Q: What does r2SCAN0 give for vacancy-ordered double perovskite Rb₂SeBr₆?
A: The theoretical E_g is 3.42 eV.

Task: estimate the GAM result for GaAlLi₂Te₄ [Pc].
Answer: volume 32.3 Å^3/atom

Task: estimate the PBEsol+U result for CoGa2S4 [I-4] (spins up-up-down).
Answer: max. atomic spin moment m_s 2.328 Bohr magnetons and ΔE with respect to the parallel-spin start -3.223 meV per Co atom

Q: What does vdW-DF-cx give for Pb₅GeO₈ [P1̄] (remark: doubtful)?
A: The hole effective mass (harmonic mean over directions) is 1.495 mₑ.

Task: estimate the PBEsol+DMFT result for Fe3Co4Pt3 [P3m1].
Answer: largest local d moment surviving at long times in the paramagnet 2.298 Bohr magnetons and max. instantaneous d moment 2.659 Bohr magnetons

Q: What does mBJ give for pyrite-type SiN₂ (under biaxial strain of -1.2% in the (001) plane)?
A: The electron effective mass is 0.64 mₑ.

Task: estimate the DFT (r2SCAN) result for ordered Bi₂Se₀.₅S₀.₅ [P3̄m1] (remark: doubtful: it includes the strain energy of another functional's geometry).
Answer: formation energy per atom -0.16 eV atom⁻¹

Q: What does MS-B86bl give for GaNiPdHf [F4̄3m]?
A: The D(E) averaged from about 0.2 eV below to about 0.2 eV above E_F is 0.619 states/eV per atom and the average electron speed at the Fermi level is 4.119 10⁵ m/s.

When unstrained Mg2PN3 (Cmc21) is measured, the band gap is 5.0 eV (powder, diffuse reflectance).
Q: What does DFT-PBEsol give for Mg₂PN₃ [Cmc2₁] (+1.5% [001] uniaxial strain, lateral dimensions fixed)?
A: The theoretical E_g is 3.53 eV.

Experiment gives unstrained Ga2O3 (C2/m) a volume of 10.44 Å³/atom (273 K, diffraction).
Task: estimate the rev-vdW-DF2 result for Ga2O3 [Pnma] (+1.5% uniaxial strain along [100]).
Answer: volume 11.7 Å^3/atom

Q: What does DFT-PBEsol give for Mg3Zn4Se7 [R3m]?
A: The hole effective mass (harmonic mean over directions) is 0.357 mₑ, the Voigt–Reuss–Hill shear modulus is 20.67 GPa, the E_Hill is 55.26 GPa, the elastic tensor component C11 is 90.45 GPa and the elastic tensor component C12 is 41.01 GPa.

Q: What does MACE-MPA-0 (machine-learned potential) give for Pb3Zn3SeTe5 [Cm] (remark: doubtful: it relaxed to a cell whose proportions differ from the given one's by over 8%)?
A: The formation energy per atom is -0.38 eV atom⁻¹.

Q: What does SOGGA11 give for Ruddlesden-Popper strontium orthotitanate (strained +3% in shear between [110] and [001])?
A: The elastic strain energy is 2.439 meV atom⁻¹ and the shear stress σ_s is 1.812 GPa.

Q: What does MACE-MPA-0 (machine-learned potential) give for Ta₃Ba₄NaO₁₂ [Im3̄m] (strained +4.5% in shear between [110] and [001])?
A: The elastic strain energy is 7.124 meV atom⁻¹ and the shear stress σ_s is 3.440 GPa.

Q: What does MS2 give for Y3MnAl3Ga2 [P-62m]?
A: The D(E) averaged from about 0.2 eV below to about 0.2 eV above E_F is 0.412 states/eV per atom, the degree of spin polarisation around E_F is -44.34 % and the max. atomic spin moment m_s is 3.014 Bohr magnetons.

Q: What does DFT-PBEsol give for Sn₂Ni₂TaY [R3m]?
A: The hole effective mass (harmonic mean over directions) is 0.692 mₑ.

Q: What does HISS give for MnPd3Ni12 [P4/mmm] (remark: doubtful: the run may have ended in a false, metastable or unconverged electronic or spin state)?
A: The magnetic moment per atom is 0.91 μ_B/atom.

Q: What does hybrid DFT (HSE06) give for Al₄In₂As₅Sb [P3m1]?
A: The theoretical direct band gap is 1.145 eV and the hole effective mass (harmonic mean over directions) is 0.262 mₑ.

Q: What does DFT-PBEsol give for TiSn₂HfS₈ [C2/m] (under biaxial strain of +2.4% in the (001) plane)?
A: The elastic strain energy is 6.570 meV atom⁻¹ and the half-trace of the in-plane stress tensor (compression negative) is 1.998 GPa.

Task: estimate the PET-OMat-S (machine-learned potential) result for MnIrCoGe [F-43m].
Answer: polycrystalline longitudinal sound velocity 4.835 km s⁻¹, aggregate shear-wave velocity V_S 2.396 km s⁻¹ and Debye temperature Θ_D from the average sound velocity 338.4 K

Q: What does DFT (r2SCAN) give for IrPd2Ge4 [P-1] (+2% uniaxial strain along [001])?
A: The lattice parameter a is 3.223 angstrom, the unit-cell parameter b is 6.478 angstrom, the c-axis lattice parameter is 6.399 angstrom, the mass per unit volume is 9.883 g/cm³, the nearest-neighbor distance averaged over all atoms is 2.518 angstrom and the shortest Ge–neighbor distance in the first coordination shell is 2.498 angstrom.

Q: What does OFR2 give for Ni6SiGe [P4/mmm] (-2% uniaxial strain along [100])?
A: The volume is 10.6 Å^3/atom.

Q: What does DFT (r2SCAN) give for LaSc3O6 [Imm2] (-0.5% biaxial strain in the (010) plane)?
A: The lattice parameter a is 5.684 angstrom, the unit-cell parameter b is 8.050 angstrom, the c-axis lattice parameter is 5.472 angstrom, the mass per unit volume is 4.905 g/cm³, the nearest-neighbor distance averaged over all atoms is 2.088 angstrom and the shortest O–neighbor distance in the first coordination shell is 2.067 angstrom.

Q: What does DFT (LDA) give for Ag₂Au₆Mn [C2/m]?
A: The D(E) averaged from about 0.2 eV below to about 0.2 eV above E_F is 0.324 states/eV per atom, the degree of spin polarisation around E_F is -8.78 % and the max. atomic spin moment m_s is 3.889 Bohr magnetons.